DFT results

1. W2TiTe6 (space group P-6m2): optB86b-vdW density of states within about 0.2 eV of the Fermi level 0.252 states/eV per atom
2. CoNiW2P4 (cobalt nickel tungsten phosphide) (space group P-3m1), at p = 4.5 GPa: DFT-LDA density of states within about 0.2 eV of the Fermi level 0.301 states/eV per atom
3. Ti3Cu4 (space group I4/mmm): DFT (PBEsol) density of states within about 0.2 eV of the Fermi level 0.522 states/eV per atom, spin polarisation near the Fermi level 1.68 %, largest spin moment on one atom 0.248 μB; vs experiment: ordered moment = 0.17 μB (single crystal, for Ti, 5 K, single-crystal neutron diffraction)
4. Y2MnPt4As3 (yttrium manganese platinum arsenide) (space group P-4m2): mBEEF density of states within about 0.2 eV of the Fermi level 0.524 states/eV per atom, spin polarisation near the Fermi level 15.22 %, largest spin moment on one atom 4.058 μB
5. SnSe2 (tin selenide) (space group R-3m): vdW-DF3-opt2 density of states within about 0.2 eV of the Fermi level 0.215 states/eV per atom, mean Fermi velocity 2.444 10⁵ m/s
6. Mo2Al3 intermetallic (space group I4/mmm), at p = 6 GPa: HSE06 hybrid DFT density of states within about 0.2 eV of the Fermi level 0.312 states/eV per atom
7. GdScSi (space group I4/mmm), +4.5% biaxial strain in the (001) plane: DFT (PBEsol) density of states within about 0.2 eV of the Fermi level 0.964 states/eV per atom, spin polarisation near the Fermi level 11.51 %, largest spin moment on one atom 6.970 μB, energy relative to the unstrained cell 39.72 meV/atom, mean in-plane stress, positive in tension 5.944 GPa
8. LaFe2Ge (lanthanum iron germanide) (space group P63/mmc): WC density of states within about 0.2 eV of the Fermi level 1.013 states/eV per atom, spin polarisation near the Fermi level -17.22 %, largest spin moment on one atom 1.751 μB
9. CaLuSi2 (calcium lutetium silicide) (space group Amm2): MS-B86bl density of states within about 0.2 eV of the Fermi level 0.485 states/eV per atom, mean Fermi velocity 4.221 10⁵ m/s
10. Sr2IrInO6 (strontium iridium indium oxide) (space group C2/m), biaxial ε∥ = +0.75%, (001) plane: r2SCAN meta-GGA density of states within about 0.2 eV of the Fermi level 0.411 states/eV per atom, spin polarisation near the Fermi level -99.98 %, largest spin moment on one atom 1.163 μB, energy relative to the unstrained cell 0.791 meV/atom, mean in-plane stress, positive in tension 1.163 GPa
11. CrPd2Ag intermetallic (space group P4/mmm), at p = 8 GPa: OFR2 density of states within about 0.2 eV of the Fermi level 0.673 states/eV per atom, mean Fermi velocity 3.690 10⁵ m/s, spin polarisation near the Fermi level 65.71 %, largest spin moment on one atom 3.335 μB
12. Mo2W7 intermetallic (space group P-3m1): DFT (PBEsol) density of states within about 0.2 eV of the Fermi level 0.495 states/eV per atom
13. HfPd5Al4 intermetallic (space group P4/mmm): HSE06 hybrid DFT density of states within about 0.2 eV of the Fermi level 0.379 states/eV per atom
14. Mn6NiAl (space group Pm-3): DFT-LDA density of states within about 0.2 eV of the Fermi level 1.869 states/eV per atom, spin polarisation near the Fermi level 35.14 %, largest spin moment on one atom 2.262 μB
15. TiPt2S2Se4 (space group P-3m1), -1% biaxial strain in the (0001) plane: LAK density of states within about 0.2 eV of the Fermi level 0.219 states/eV per atom
16. WMoSi3C5 (space group R3m): DFT (PBEsol) density of states within about 0.2 eV of the Fermi level 0.331 states/eV per atom